{"compound": "PbRbSb", "space_group": "Imm2", "method": "r2SCAN+rVV10", "average volume per atom [A^3/atom]": 37.5}
{"compound": "Cr₂I₃S", "space_group": "Ima2", "method": "r2SCAN+rVV10", "average volume per atom [A^3/atom]": 28.0}
{"compound": "CoCsH₈", "space_group": "I-4m2", "method": "DFT (r2SCAN)", "average volume per atom [A^3/atom]": 12.9}
{"compound": "Be₃N₅ReZn", "space_group": "Cc", "method": "r2SCAN+rVV10", "average volume per atom [A^3/atom]": 9.2}
{"compound": "K2Na2SiSe4", "space_group": "Ibam", "method": "r2SCAN+rVV10", "average volume per atom [A^3/atom]": 29.6}
{"compound": "PdCl2", "space_group": "P6/m", "method": "DFT (PBE)", "average volume per atom [A^3/atom]": 37.1, "lab value": "PdCl2 (Pnnm): volume 23.33 Å³/atom (diffraction)"}
{"compound": "Cl₂I₂Re", "space_group": "Fdd2", "method": "r2SCAN+rVV10", "average volume per atom [A^3/atom]": 29.6}
{"compound": "CuBr2", "space_group": "C2/m", "method": "r2SCAN+rVV10", "average volume per atom [A^3/atom]": 25.1, "lab value": "volume 25.58 Å³/atom (293 K, diffraction)"}
{"compound": "MgV2B6", "space_group": "R-3m", "method": "DFT (r2SCAN)", "average volume per atom [A^3/atom]": 8.1}
{"compound": "β-BLi₃N₂", "method": "r2SCANh", "average volume per atom [A^3/atom]": 9.2, "lab value": "BLi3N2 (P42/mnm): volume 9.45 Å³/atom (diffraction)"}
{"compound": "AgNbSe₂", "space_group": "P6₃mc", "method": "r2SCAN+D4", "average volume per atom [A^3/atom]": 20.5}
{"compound": "K₂P₂Pt", "space_group": "Cmcm", "method": "DFT (PBE)", "average volume per atom [A^3/atom]": 28.7}